DFT results

GGA-PBEsol predicts that SrPbH2O2ClBr (P3m1) (+1.6% uniaxial strain along [11-20], other dimensions held) has a CBM effective mass of 0.47 m_0. PET-OMat-S (machine-learned potential) predicts that ScPdNiGa (P63mc) has a bulk elastic modulus of 117 GPa. PET-MAD-S 1.6 (machine-learned potential) predicts that Ge$_3$Sn$_2$SiN$_8$ (Pm, monoclinic) has a Debye characteristic temperature from elastic data of 475.5 K. LAK predicts that NbRuFeIn (F-43m, cubic) (+3% biaxial strain in the (001) plane, other dimensions held) has a strain energy per atom of 35.91 meV atom⁻¹ and an avg. in-plane stress (+ = tension) of 11.51 GPa. HSEsol gives Ni$_3$Pd$_3$Ga$_2$ (Pmmm, orthorhombic) (remark: doubtful) a bulk elastic modulus of 174 GPa. r²SCAN-L predicts that Hf2Zr2C2SeS (P-6m2) (P-6m2 order with 37% unlike pairs) (remark: doubtful: it includes the strain energy of another functional's geometry) has an energy per atom referenced to the P-6m2-ordered phase with 32% unlike pairs of 1.311 meV atom⁻¹. HSE12s gives double perovskite Ba$_2$ZnMoO$_6$ a calculated electronic band gap of 3.96 eV. LDA gives ZrCo$_2$Zn (Fm-3m, cubic) a calculated electronic band gap of 0.00 eV. r²SCAN+D3(BJ)-ATM gives C9H6FNO3Te (P-1) a CBM effective mass of 3.15 m_0. GGA-PBEsol predicts that SbNiF$_6$ (R-3, rhombohedral) has a volume per atom of 15.0 Å^3/atom. LC-ωPBE predicts that Cu6SnMoS8 (F-43m) (at 2 GPa) has a calculated electronic band gap of 6.43 eV. MACE-MPA-0 (machine-learned potential) predicts that As$_3$NbO$_7$ (C222$_1$, orthorhombic) (remark: doubtful: it relaxed to a cell whose proportions differ from the given one's by over 8%; without LO-TO splitting) has a highest phonon wavenumber at q = 0 (without LO–TO splitting) of 815 cm^-1. rev-vdW-DF2 predicts that ZrAgZn (P-62m) (+1.2% shear strain between [0001] and [1-100]) has a N(E) within ~0.2 eV of E$_F$ of 0.808 states/eV per atom. HSE predicts that PbFBr (Cmcm) (remark: doubtful) has a CBM effective mass of 0.35 m_0. r²SCAN+rVV10 predicts that C$_4$H$_{16}$B$_5$NO$_{11}$ (P1, triclinic) (-0.75% biaxial strain in the (001) plane) (remark: doubtful: the cell isn't fully relaxed) has a hole eff. mass (directional harmonic avg.) of 7.476 m_0 and an avg. in-plane stress (+ = tension) of -0.216 GPa. HSE predicts that NaSbTe$_2$ (C2/c, monoclinic) has a calculated electronic band gap of 0.73 eV. Measurements on NaSbTe2 (alloy, Fm-3m) find a band gap of 0.47 eV. HSE gives CsInMo$_2$O$_8$ (P-3m1, trigonal) (+1.2% uniaxial strain along [11-20]) a unit cell dimension a of 5.874 Å, a c lattice constant of 8.270 Å, a mass density of 3.783 g/cm3, an average nearest-neighbor distance of 1.909 Å, a shortest Cs–neighbor distance in the first coordination shell of 3.323 Å and a longest Cs–neighbour distance in the first coordination sphere of 3.481 Å. rev-vdW-DF2 gives Ge$_3$Cl$_2$Br$_4$ (P-3m1, trigonal) a formation enthalpy of -0.85 eV atom⁻¹. PBEsol+D3 gives C16F8I2 (P21/c) (at 8 GPa) a CBM effective mass of 2.24 m_0. HSE predicts that PtCu$_2$Al$_4$ (C2/m, monoclinic) (on the lattice of CoCu2Al4) (remark: doubtful: the k-mesh, or the interpolation on it, may be too coarse) has a N(E) within ~0.2 eV of E$_F$ of 0.315 states/eV per atom. r²SCAN gives IrRhNi$_2$Al$_4$ (R-3m, rhombohedral) a volume per atom of 12.7 Å^3/atom. GGA-PBEsol gives RbKBrI (P4/mmm, tetragonal) (+1.6% biaxial strain in the (110) plane) a volume per atom of 43.3 Å^3/atom. r²SCAN gives CuTlO$_2$ (P-4m2, tetragonal) a mass density of 8.698 g/cm3, an average nearest-neighbor distance of 2.074 Å, a unit cell dimension a of 3.699 Å, a c lattice constant of 4.185 Å and a ⟨d⟩ from the O site to its 4 NNs of 2.137 Å. HSEsol+SOC predicts that CaLaSe$_2$ (P4/mmm, tetragonal) (+1.5% biaxial strain in the (001) plane, other dimensions held) has a N(E) within ~0.2 eV of E$_F$ of 0.255 states/eV per atom, an average Fermi velocity of 8.848 10⁵ m/s, a strain energy per atom of 6.645 meV atom⁻¹ and an avg. in-plane stress (+ = tension) of 2.550 GPa. GGA-PBEsol predicts that Sn$_3$Ge$_2$SiN$_8$ (R3m, rhombohedral) (+0.5% uniaxial strain along [1-100]) has a hole eff. mass (directional harmonic avg.) of 0.643 m_0, a strain energy per atom of 0.232 meV atom⁻¹ and a stress along the uniaxial loading direction (positive for tension) of 1.773 GPa. GGA-PBEsol gives ordered SnS$_{0.25}$Se$_{0.75}$ (C2/m, monoclinic) a volume per atom of 25.7 Å^3/atom. WC predicts that K$_2$MnGeF$_6$ (R-3, rhombohedral) (+1% biaxial strain in the (0001) plane) has a net magnetization of 0.50 Bohr magnetons per atom. r²SCAN gives Mg2BeCd3Te6 (P3m1) a bulk elastic modulus of 41 GPa. r²SCAN predicts that ordered Hf$_{0.625}$Zr$_{0.375}$N (P2/m, monoclinic) (-2.25% biaxial strain in the (001) plane, other dimensions held) has an average nearest-neighbor distance of 2.217 Å, a shortest Hf–neighbor distance in the first coordination shell of 2.200 Å and a longest Hf–neighbour distance in the first coordination sphere of 2.238 Å. SevenNet-l3i5 (machine-learned potential) predicts that Lu$_2$CN$_2$O$_2$ (P-3m1, trigonal) has a lowest optical-branch frequency at the BZ center (negative for an imaginary mode) of 92.31 cm^-1. PBE0 gives C$_6$HF$_2$N$_3$O$_6$ (C2, monoclinic) a calculated smallest direct gap of 5.197 eV. WC gives AgPdSn (F-43m, cubic) a volume per atom of 20.2 Å^3/atom.